Simulation summary

## BaCaTi2O6 (Imm2)
SevenNet-l3i5+D3(BJ) (machine-learned potential) results
volume: 12.2 Å³ per atom

## Mo₆NiRh (Pm-3, no. 200), +2% isotropic strain within the (110) plane
DFT (PBE) results
volume: 15.3 Å³ per atom

## ScN (P63/mmc), at 10 GPa
revPBE results
volume: 12.9 Å³ per atom
measured: ScN (Fm-3m) at ambient pressure: volume 11.46 Å³/atom (diffraction)

## In₂Ga₃AlAs₆ (Cm, no. 8), -2% uniaxial deformation along [100]
DFT (PBEsol) results
volume: 24.2 Å³ per atom